{"formula": "Mg2Cu3O5", "sg": "I-4m2", "xc": "SevenNet-0 (machine-learned potential)", "volume [Å³/atom]": 11.8}
{"formula": "ordered InSe₀.₅S₀.₅", "sg": "P-6m2", "xc": "PBE+D3(BJ)", "volume [Å³/atom]": 27.7}
{"formula": "MnP-type FeP", "sg": "Pnma", "xc": "GGA-PBEsol", "volume [Å³/atom]": 10.9, "lab value": "volume = 11.80 Å³/atom (diffraction)"}
{"formula": "ordered Ga₀.₅Al₀.₅N", "sg": "P3m1", "xc": "DFT-LDA", "volume [Å³/atom]": 10.7}